First-principles data

1. tetragonal Ba3GeO in I4/mcm: HSE06 calculated smallest valence-to-conduction band separation at the same k-point 0.32 eV, calculated Eg (with SOC) 0.28 eV, calculated lowest direct bandgap including spin-orbit interaction 0.28 eV [measured: Ba3GeO (Pnma): optical gap = 0.58 eV (at an unstated temperature, by diffuse reflectance, on a polycrystal); Ba3GeO (orthorhombic inverse perovskite, Pnma): band gap = 0.58 eV (ceramic, 300 K, diffuse reflectance)]
2. monoclinic AlCeRbS4 in P21/m: r²SCAN + SOC band gap Eg including spin-orbit coupling (r2SCAN) 0.49 eV
3. orthorhombic NbHfSb in Pnma: r2SCAN average QTAIM charge of Hf 1.24 e, average QTAIM charge of Nb 0.32 e, average QTAIM charge of Sb -1.56 e
4. tetragonal AgTiZr2C in P4/mmm: r2SCAN (remark: metallic, and in good metals electrons carry most of the heat) Pugh's ratio B/G 1.55, compressional wave velocity 6.41 km s⁻¹, shear-wave speed cs 3.78 km s⁻¹, mean acoustic wave velocity 4.19 km s⁻¹, ΘD 482 K, theoretical minimum κL 1.2 W/m-K
5. tetragonal GaCu3Pt4 in P4/mmm: r2SCAN bare Drude plasma energy 5.30 eV, lowest plasmon frequency 18.66 eV, −Re(ε)/Im(ε) at a wavelength of 633 nm 0.42, solar absorptance αs (opaque) 38 %, light transmittance τv of a 10 nm layer 25 %, width of the hyperbolic region 0.00 eV
6. triclinic zinc hydroxyphosphate in P-1: r²SCAN shifted to the HSE06 gap refractive index extrapolated to infinite wavelength 1.67, ε_inf 2.78, 589 nm refractive index 1.68, long-wavelength Δn 0.030, birefringence at 589 nm 0.031, Abbe no. 67 [measured: refractive index = 1.66 (tarbuttite, at 589 nm, least principal value)]
7. hexagonal Bi2CoSc6 in P-62m: r2SCAN magnetic polarization J 0.18 T, spin polarization at the Fermi level 42 %
8. hexagonal CaSrAs2 in P-62m: r²SCAN+rVV10 nearest-neighbour spacing d(As–As) 2.45 Å, closest Ca–As contact distance 3.08 Å, closest Sr–As contact distance 3.08 Å